G₀W₀@r2SCAN, before the exciton predicts that CdGa2SiP4 (I-42m) has a calculated G0W0 band gap without excitonic effects of 2.27 eV.

a learned potential, on slabs that it relaxed and DFT didn't gives B1 PbS a ⟨γ⟩_Wulff (MLIP-relaxed slabs, not DFT-relaxed) of 0.42 J/m2, a fractional contribution of the dominant facet family to the Wulff surface area, using MLFF-relaxed rather than DFT-relaxed slabs of 56 %, a flatness of the equilibrium crystal shape from slabs relaxed with a machine-learning potential rather than DFT of 1, an equilibrium morphology elongation (slabs optimised with an ML potential, not with DFT) of 1 and a sphericity Ψ of the Wulff construction from slabs optimized with a machine-learned interatomic potential and not with DFT of 0.95.

r²SCAN gives W3ReC4 (Fmm2) a density ρ of 15.87 g cm⁻³, a signed distance to the hull of all other phases (positive above) of 17 meV atom⁻¹, a cohesive energy of 7.87 eV atom⁻¹ and a N(E_F) of 0.18 per eV per atom.

r2SCAN+rVV10 gives Cs2InAsTe (Pbcm) a calculated band-gap energy of 1.53 eV.

r2SCAN+rVV10 predicts that NbOF3 (Cmcm) has a B_0 of 72 GPa.

GLLB-SC predicts that Bi2AsS2 (C2/m) has a calculated ΔE_g (smallest vertical gap minus band gap, GLLB-SC) of 0.03 eV.

r²SCAN predicts that Fe2OsIr (Fm-3m) has a maximum on-site magnetic moment of 3.19 μB, a net magnetization of 0.00 T, an abs((N_↑ − N_↓)/(N_↑ + N_↓)) at E_F of 0.00 % and a FM stabilisation energy against the most favourable competing order of -234 meV per magnetic atom.

r²SCAN gives Y2BiScO6 (R-3) a static relative permittivity of 33.4.

r²SCAN gives RuIrZn6 (P-3m1) a shear modulus G of 55 GPa and a Young's modulus (Y) of 149 GPa.

r²SCAN predicts that the (107) facet of VW4 (I4/mmm) has a surface energy γ of 3.73 J/m2.

r²SCAN predicts that Sr4Ti3GeO12 (Im-3m) has a V/N of 11.7 Å3/atom.

r2SCAN+rVV10 predicts that the (10-14) facet of WB4 (R-3m) has a surface energy γ of 3.21 J/m2.

r²SCAN gives hexagonal WSi2 (P6422) (NM calculation) a density ρ of 9.96 g cm⁻³ and a cohesive energy of 6.01 eV atom⁻¹. In the lab, WSi2 (CrSi2 type (C40), P6222) shows a density of 10.12 g/cm³ (X-ray density).

r²SCAN gives a neutral missing O atom in LiGaWTeO8 (P2) a change in total supercell magnetisation on introducing a vacancy of 0.00 μB.

derived from HSE06, and from a hydrogen-like model (on r2SCAN's band mass), and from the study of a defect (r2SCAN, against HSE06's band edges) predicts that P replacing Ge in Ba4Be4Ge19 (I-43m) has a charged-defect formation energy of ionized phosphorus (Fermi energy at the CBM) of 0.14 eV.

r2SCAN+rVV10 predicts that the (01-13) surface of LiCdZnTe3 (P-3m1) (remark: perhaps lowered by a distortion) has a surface energy γ of 0.23 J/m2.

r²SCAN gives IrBe (Pm-3m) a signed spin polarisation of the current (majority +, minority −) of 0.00 %, a lowest Drude plasma frequency in any crystal direction of 10.07 eV, a largest principal plasma frequency of 10.07 eV, a resistivity–mean free path product of 4.8 10⁻¹⁶ Ω m², a best-axis resistivity scaling figure of merit ρ_0 × λ of 4.8 10⁻¹⁶ Ω m² and a resistivity times electron mean free path along the axis where the product is largest of 4.8 10⁻¹⁶ Ω m².

r²SCAN gives Nb3Ir (P4/mmm) a V/N of 17.0 Å3/atom. Experiment gives Nb3Ir (Pm-3n) a volume of 16.92 Å³/atom (diffraction).

r2SCAN+U predicts that Sc2VO5 (P1) has a formation energy from the elements of -3.40 eV atom⁻¹.

r2SCAN+rVV10 predicts that Y6Al3O (Cmc21) has a density ρ of 4.13 g cm⁻³, a signed distance to the hull of all other phases (positive above) of 89 meV atom⁻¹, a cohesive energy of 4.88 eV atom⁻¹ and a N(E_F) of 0.68 per eV per atom.

r²SCAN gives Li2AlNbO4 (P63/mmc) a formation energy from the elements of -2.78 eV atom⁻¹.

r²SCAN predicts that GaAsO4 (P-1) has a calculated minimum direct band gap of 3.41 eV.

r2SCAN+rVV10 gives the (0001) facet of AgBi2Te4 (P-3m1) an E_vac − E_F of 5.09 eV.

r2SCAN+rVV10 gives Ta2MoO8 (Cmcm) a V/N of 13.8 Å3/atom.

r²SCAN gives Nb18N19 (C2) a B_0 of 311 GPa.

r²SCAN gives Hf2SbAs (P-6m2) a V/N of 22.4 Å3/atom.

band alignment in G0W0 (on r2SCAN's bands) gives the (010) facet of ScVO4 (P2/c) an IP (G0W0) of 8.63 eV and an electron affinity χ at the G_0W_0 level of 5.21 eV.

r²SCAN predicts that Ti4VC2N3 (Immm) has a net magnetization of 0.00 Bohr magnetons per atom.

r2SCAN+D4 gives Pt2Te (P-3m1) a net magnetization of 0.00 Bohr magnetons per atom.

r²SCAN predicts that Ag2WO4 (P21/c) (no spin) has a V/N of 13.5 Å3/atom.

r²SCAN predicts that the (100) facet of Ba3ZnO4 (Pmc21) has a surface energy γ of 0.53 J/m2.

r2SCAN+rVV10 predicts that Cd2Si2SbAs3 (C2) has a shear modulus G of 31 GPa and a Young's modulus (Y) of 81 GPa.